Calculations on Hg3La2Sr in P4/mmm, no. 123 (+4.5% shear deformation between [100] and [001]) with HSE06 yield a lowest ω_opt(Γ) (< 0 if imaginary) of 38.27 1/cm. With r2SCAN, we obtain for Ga3Pt2 in P-3m1, no. 164 (remark: without LO-TO splitting) a highest Γ-point phonon frequency of 220 1/cm. Calculations on HgPd5 in Cmmm, no. 65 (lattice fixed to that of Pd5Zn) with PBEsol yield a DOS within ~0.2 eV of EF of 1.122 states/eV per atom. Calculations on AlInN3Sc in P3m1, no. 156 (ε_biax = +1% in the (0001) plane) with r2SCAN yield a volume per atom of 11.0 Å³/atom. Calculations on MgPbSe2 in Pmn21, no. 31 with PBEsol yield a CBM effective mass of 0.43 mₑ. Calculations on MgTa3 in P4/mmm, no. 123 with LDA yield a compression modulus of 136 GPa. With SCAN, we obtain for Mg5Pd in P4/mmm, no. 123 an enthalpy of formation of -0.28 eV atom⁻¹. With BEEF-vdW, we obtain for AgCu2PS4 in Pmn21, no. 31 (+2.4% strain applied along the [010] axis) a computed minimum direct band gap of 1.211 eV. With PBEsol+D3(BJ), we obtain for AsBa2NZn in P21/m, no. 11 a computed minimum direct band gap of 0.629 eV. Calculations on BaMnO6W in P312, no. 149 (+1% strain applied along the [11-20] axis) with r2SCAN yield a magnetic moment of 0.33 μB per atom. Calculations on ordered In0.75Ga0.25Sb0.25As0.75 in P3m1, no. 156 with LDA yield a computed bandgap of 0.00 eV. With r2SCAN, we obtain for Cd3S2Te in I-4m2, no. 119 a mass density of 5.146 g cm⁻³, a mean nearest-neighbour (NN) spacing of 2.610 Å, a cell parameter a of 4.343 Å, a c of 18.10 Å and a mean distance d_avg of the 4 nearest atoms from the Cd site of 2.648 Å. With HSE06, we obtain for IrLaSr in Cmcm, no. 63 an enthalpy of formation of -0.45 eV atom⁻¹. With HSE06, we obtain for As3Ga5N2 in R3m, no. 160 (lattice fixed to that of Ga5N2P3) a computed bandgap of 0.00 eV. Calculations on Sr3GeO in Imma with PBEsol yield a compression modulus of 50 GPa. Calculations on ordered Sc2Hf0.5Ti0.5Ir3 in C2/m, no. 12 with r2SCAN yield an enthalpy of formation of -1.06 eV atom⁻¹. Calculations on CsH6IrPb in P3m1, no. 156 with LDA yield a CBM effective mass of 1.03 mₑ. With LDA, we obtain for Co7Ge in Fm-3m (remark: doubtful) an enthalpy of formation of -0.05 eV atom⁻¹. Calculations on BaLaTe2 in C2/m with r²SCAN+SOC yield a DOS within ~0.4 eV of EF of 0.546 states/eV per atom. With RPA@r²SCAN, we obtain for Sc2VZn in P4/mmm, no. 123 (remark: not the ground state; doubtful) an enthalpy of formation of -0.03 eV atom⁻¹. With PET-OMAD-S (machine-learned potential), we obtain for Cu3Ir6MgZn2 in Cmm2, no. 35 a volume per atom of 13.6 Å³/atom. With r2SCAN, we obtain for calcium tungstate (CaWO4) in P2/c, no. 13 a mass density of 6.266 g cm⁻³, a mean nearest-neighbour (NN) spacing of 1.907 Å, a cell parameter a of 5.161 Å, a cell length b of 5.715 Å, a c of 5.189 Å and a β angle of the conventional unit cell of 94.26 deg. Experiment gives CaWO4 (I41/a) a density of 6.062 g/cm³ (293 K). With PET-OMat-S (machine-learned potential), we obtain for AlBaO6SrTa in F-43m, no. 216 an arithmetic mean of the Voigt and Reuss shear moduli of 97.61 GPa, an E_VRH of 244.4 GPa, a maximum zone-centre vibrational frequency of the computational cell of 786.8 1/cm, a Poisson's ratio (Voigt–Reuss–Hill average) of 0.252, an aggregate compressional wave velocity VP of 6.503 km/s and a shear sound speed (polycrystalline) of 3.745 km/s. Calculations on CuGaI4 in I-4 with PBEsol yield a lowest ω_opt(Γ) (< 0 if imaginary) of 36.49 1/cm and a lattice thermal conductivity perpendicular to the c axis at 300 K of 0.362 W/mK. Calculations on Zr2Ga in I4/mcm with optB86b-vdW (remark: doubtful: it includes the strain energy of another functional's geometry) yield an enthalpy of formation of -0.49 eV atom⁻¹. Experimentally, it has a formation enthalpy of -160.2 kJ/mol (powder, high-temperature direct synthesis calorimetry). Calculations on AlBGa2P4 in Amm2, no. 38 with GFN1-xTB (tight binding) yield a lowest ω_opt(Γ) (< 0 if imaginary) of 71.91 1/cm. Calculations on As2LuMg2 in P-3m1, no. 164 with PBEsol+SOC yield a DOS within ~0.2 eV of EF of 0.344 states/eV per atom. Calculations on FLuSe in Cmcm, no. 63 with r2SCAN yield a mass density of 7.360 g cm⁻³, a mean nearest-neighbour (NN) spacing of 2.409 Å, a cell parameter a of 5.487 Å, a cell length b of 11.19 Å, a c of 4.010 Å and a shortest interatomic distance involving Lu of 2.237 Å. With N12, we obtain for AlLi2O4Rh in P2/m, no. 10 (remark: doubtful) a hole conductivity effective mass (directional harmonic mean) of 4.545 mₑ. Calculations on A15 Cr3Ge with LDA yield a DOS within ~0.2 eV of EF of 0.706 states/eV per atom. With mBEEF, we obtain for AlCuNiZr in F-43m, no. 216 a volume per atom of 14.3 Å³/atom. Calculations on AgCNS in Pnnm, no. 58 (ε_biax = +1.5% in the (001) plane, all other strains zero) with PBEsol yield a ΔE vs. the undeformed cell of 0.759 meV atom⁻¹ and a ⟨σ∥⟩ (tension positive) of 0.363 GPa.